- Ag2CdSnTe3Se (space group Cm): PBEsol calculated band gap 0.00 eV
- Ca2AgAuCu2Si4 (space group #21): mBEEF calculated band gap 0.00 eV
- Co2PdPt5 (space group I4/mmm): PBEsol D(E) averaged from about 0.4 eV below to about 0.4 eV above EF 1.344 states/eV per atom, spin polarization around the Fermi energy -45.71 %, shear modulus (VRH average) 103.1 GPa, modulus of elasticity (Hill average) 272.9 GPa, maximum zone-centre phonon frequency ω_max of the modelled cell 244.6 1/cm, largest atomic spin magnetic moment 1.938 Bohr magnetons
- TiNi2Cu (space group #123): MACE-MPA-0 (machine-learned potential) E_form -0.28 eV atom⁻¹
- CaMg2H6 (space group #123): AM05+SOC volume 11.8 Å³/atom
- Be3Zn3Se5Te (space group P3m1): PBEsol (remark: doubtful) static dielectric constant ε0 9.3
- AgCu2Ga (space group #187): PBEsol (remark: without LO-TO splitting) maximum zone-center phonon frequency (no LO-TO splitting) 236 1/cm
- Lu2NS (space group R3m): PET-OMat-S (machine-learned potential) shear modulus (VRH average) 80.24 GPa, modulus of elasticity (Hill average) 195.6 GPa, elastic stiffness coefficient c11 219.6 GPa, elastic stiffness coefficient c12 58.42 GPa, elastic stiffness coefficient c13 61.51 GPa, elastic stiffness coefficient c33 243.6 GPa
- MgTaIrZn (space group #216): HSE06 lowest ω_opt(Γ) (< 0 if imaginary) 112.9 1/cm
- Rb3YI6 (space group #148): PET-MAD-S 1.6 (machine-learned potential) (remark: without LO-TO splitting) maximum zone-center phonon frequency (no LO-TO splitting) 149 1/cm
- PbCd3Se4 (space group #8): r²SCAN+rVV10 harmonic average of the effective mass of holes over crystal directions 0.683 m_0
- KNaC2N2 (space group C2/c): MS2 (remark: doubtful: it includes the strain energy of another functional's geometry) energy relative to the composition-weighted average of NaCN and KCN in their Pmmn forms -3.040 meV per atom
- MgZr4Ag (space group P4/mmm): r²SCAN+SOC volume 22.3 Å³/atom
- Na2LiBi (space group #194): vdW-DF3-opt1 volume 26.7 Å³/atom
- ZrNb3C2N2 (space group #156): r²SCAN+SOC D(E) averaged from about 0.2 eV below to about 0.2 eV above EF 0.583 states/eV per atom
- rock-salt ZnSe, (001) biaxial strain, ε = +2%: LDA D(E) averaged from about 0.2 eV below to about 0.2 eV above EF 0.357 states/eV per atom, ⟨vF⟩ 5.011 10⁵ m/s, strain energy 6.926 meV per atom, mean in-plane stress (negative in compression) 2.942 GPa
- CsZn2BO3Cl2 (space group #155), (0001) biaxial strain, ε = -0.5%: PBEsol strain energy 0.348 meV per atom, mean in-plane stress (negative in compression) -0.490 GPa
- AlP (space group #187): BLYP E_form -0.18 eV atom⁻¹ [experiment: AlP (F-43m): formation enthalpy = -160 kJ/mol, or -0.85 eV/atom (298 K, thermochemical tables)]
- Na2LiRhH6 (space group #164): PBEsol harmonic average of the effective mass of holes over crystal directions 1.362 m_0, shear modulus (VRH average) 13.98 GPa, modulus of elasticity (Hill average) 34.05 GPa, elastic stiffness coefficient c11 51.37 GPa, elastic stiffness coefficient c12 10.64 GPa
- SbAlB2P4 (space group #6): LDA D(E) averaged from about 0.2 eV below to about 0.2 eV above EF 0.166 states/eV per atom
- Ga4GeSb2Se (space group I-42m): r²SCAN lowest ω_opt(Γ) (< 0 if imaginary) 61.97 1/cm
- Rb2TiF4Cl2 (space group C2/m): PBEsol E_form -2.80 eV atom⁻¹
- MoW3O12 (space group P1): HSE06 (remark: doubtful) harmonic average of the effective mass of holes over crystal directions 1.639 m_0
- NiPdO2 (space group #98): r²SCAN density 7.380 g/cc, average nearest-neighbor distance ⟨dNN⟩ 1.925 Å, lattice parameter a 4.147 Å, lattice parameter c 10.31 Å, average distance between Pd and its 4 nearest neighbours 2.013 Å, average distance between Ni and its 4 nearest neighbours 1.896 Å
- zinc-blende CdSe (space group F-43m): PBEsol average lattice thermal conductivity at room temperature 9.191 W/m-K, direction-averaged lattice contribution to the thermal conductivity at room temperature with every element isotopically pure 9.533 W/m-K [experiment: CdSe (P63mc): thermal conductivity = 7.498 W/(m K) (295 K, photopyroelectric diffusivity and effusivity)]
- La4N2S3 (space group C2/c), -3% uniaxial strain along [010]: PBEsol volume 22.8 Å³/atom
- CsKHfF6 (space group #149): r²SCAN (remark: doubtful) harmonic average of the effective mass of holes over crystal directions 3.424 m_0
- Ti3HfAl8 (space group P3m1): PBEsol E_form -0.36 eV atom⁻¹
- GaAl3PAs3 (space group #38), (001) biaxial strain, ε = -3%: PET-OMat-S (machine-learned potential) strain energy 14.87 meV per atom, mean in-plane stress (negative in compression) -3.596 GPa
- NaAsTe2 (space group R3m): PET-MAD-S 1.6+D3(BJ) (machine-learned potential) bulk modulus K 36 GPa
- GaSn (space group #187): rMS-RPBEl volume 23.0 Å³/atom
- Ga5Sn (space group #65): r²SCAN (remark: without LO-TO splitting) maximum zone-center phonon frequency (no LO-TO splitting) 141 1/cm